First-principles data

Within PET-OMat-S (machine-learned potential), ScTaH₂ in Pmmm, orthorhombic (+1.5% (001) biaxial strain, out-of-plane dimension fixed) is found to have an E_strain of 3.952 meV per atom and a mean in-plane stress (negative in compression) of 3.558 GPa.
As measured, HgTe (zinc blende, F-43m) has a highest zone-centre phonon of 116 cm⁻¹ (film, 1.5 K, resonant Raman scattering). Within GGA-PBEsol, wurtzite mercury telluride in P6₃mc, hexagonal (-0.75% biaxial strain parallel to (11-20)) (remark: without LO-TO splitting) is found to have a highest Γ-point phonon frequency of 137 1/cm.
Within revPBE, Ca4BiNbS8 in C2/m (remark: doubtful: it includes the strain energy of another functional's geometry) is found to have an enthalpy of formation of -1.3 eV/atom.
Within GGA-PBEsol, Sr₂ZnN₂ in I4/mmm, tetragonal (+2% biaxial strain parallel to (001)) is found to have a lowest optical-branch frequency at the BZ center (negative for an imaginary mode) of 109.9 1/cm.
Within PET-OMat-S (machine-learned potential), Cd₄SSe₂Te in P3m1, trigonal (+0.5% biaxial strain parallel to (0001)) is found to have a volume of 31 A^3/atom.
Experiment gives In2S3 (beta, I41/amd) a highest zone-centre phonon of 368 cm⁻¹ (300 K, Raman). indium sulfide in R-3m, rhombohedral was studied in PET-MAD-S 1.6+D3(BJ) (machine-learned potential) (remark: without LO-TO splitting), where its highest Γ-point phonon frequency equals 298 1/cm.
Within GGA-PBE, Sn2ZrPbO6 in P4/mmm is found to have an enthalpy of formation of -1.5 eV/atom.
Pb₂HfSnO₆ in Pmm2, orthorhombic was studied in vdW-DF-cx (remark: doubtful), where its hole effective mass (harmonic mean over directions) equals 0.689 mₑ.